DFT results

Compound  Space group  System  experiment  Method  Remark  Result
chalcopyrite silver indium disulfide  -  -  band gap 1.87 eV (tetragonal chalcopyrite)  HSE06@PBE  -  calculated VBM–CBM gap 1.43 eV
ordered Mg₀.₅Cd₀.₅Se  R3m, No. 160  +1% (101̄0) biaxial strain  -  DFT (PBE)  -  V/N 28.6 A^3/atom
ordered AlAs₀.₅Sb₀.₅  R3m, No. 160  +1.5% (0001) biaxial strain  -  MACE-MPA-0 (machine-learned potential)  without LO-TO splitting  maximum zone-center phonon frequency (no LO-TO splitting) 324 cm⁻¹
Fe3NiB2  Cmcm  +1% biaxial strain in the (001) plane  -  DFT (PBEsol)  -  V/N 8.7 A^3/atom
CuAu-ordered Ga₀.₅In₀.₅P  -  at a pressure of 1.5 GPa  -  DFT (r2SCAN)  -  V/N 22.5 A^3/atom
neodymium(II) oxide  Fm3̄m, No. 225  -  -  PET-OMat-S (machine-learned potential)  -  V/N 16.1 A^3/atom
ordered Sn₀.₇₅Si₀.₇₅Ge₀.₅C  Cm, No. 8  -  -  DFT (PBEsol)  -  minimum distance from Ge to its nearest neighbors 2.283 angstrom; longest Ge bond length in the first coordination shell 2.594 angstrom
H6 Na3 O7 Ta1  R3, No. 146  -  -  DFT (PBE)  -  V/N 10.4 A^3/atom
silicon(IV) oxide  C2, No. 5  -1% (001) biaxial strain  unstrained SiO2 (P3221): volume 12.56 Å³/atom (298 K, diffraction)  CHGNet 0.3.0+D3(BJ) (machine-learned potential)  -  V/N 16.9 A^3/atom
SnPtS3Se  P3m1  +1.6% biaxial strain in the (0001) plane  -  PBE+D3(BJ)  -  a-axis lattice constant 3.703 angstrom; c-axis length 10.82 angstrom; density ρ 6.317 g/cm^3; average nearest-neighbor distance 2.526 angstrom; minimum distance from Pt to its nearest neighbors 2.425 angstrom; longest Pt bond length in the first coordination shell 2.430 angstrom
SnGe3S4  Pm  -  -  DFT (LDA)  doubtful: it includes the strain energy of another functional's geometry  E_form -0.40 eV atom⁻¹
Ca1 K1 O6 Ta1 Zr1  F4̄3m, No. 216  -  -  DFT (PBEsol)  -  V/N 13.2 A^3/atom
As3 Ga8 N5  P3m1, No. 156  -  -  rev-vdW-DF2  -  DOS within ~0.4 eV of EF 0.200 states/eV per atom
ordered Sn₀.₂₅Si₀.₂₅Ge₀.₅  P4̄m2, No. 115  -  -  DFT (PBEsol)  -  E_form 0.06 eV atom⁻¹
CuH  P63mc  +2% biaxial strain in the (10-10) plane  -  GW (G₀W₀@PBEsol)  -  calculated lowest direct bandgap 1.745 eV
dicopper tin trisulfide  Cc, No. 9  -  volume 20.06 Å³/atom (293 K, diffraction)  DFT (PBE)  -  V/N 20.6 A^3/atom
CdSnO3  R32  -  CdSnO3 (Pnma): band gap 3.0 eV (powder)  PBE0@PBE  -  calculated lowest direct bandgap 2.846 eV
MnFe₄Co₂ intermetallic  Fmm2, No. 42  -  -  MACE-MPA-0 (machine-learned potential)  -  incompressibility 175 GPa
ordered GeZr₀.₅Ti₀.₅O₃  P4/mmm, No. 123  at a pressure of 6 GPa  -  DFT (PBE)  -  calculated VBM–CBM gap 1.21 eV
La₃Tl intermetallic  Pm3̄m, No. 221  -  -  PET-OMat-S (machine-learned potential)  without LO-TO splitting  maximum zone-center phonon frequency (no LO-TO splitting) 93 cm⁻¹
hafnium vanadium oxide (HfVO₄)  Cmmm, No. 65  +3% (001) biaxial strain  -  DFT (PBEsol)  -  V/N 11.4 A^3/atom
ordered Sn₀.₁₂₅Si₀.₈₇₅  P3m1, No. 156  +2% (0001) biaxial strain  -  DFT (LDA)  -  DOS within ~0.2 eV of EF 0.086 states/eV per atom
C1 Cr1 N1 Nb1  R3m, No. 160  -  -  PET-OMat-S (machine-learned potential)  -  E_form -0.44 eV atom⁻¹
ordered NbW₀.₅Mo₀.₅S₄  Pmm2, No. 25  -  -  PBE+D3(BJ)  -  arithmetic mean of the Voigt and Reuss shear moduli 34.28 GPa; Young's modulus (Voigt–Reuss–Hill average) 85.55 GPa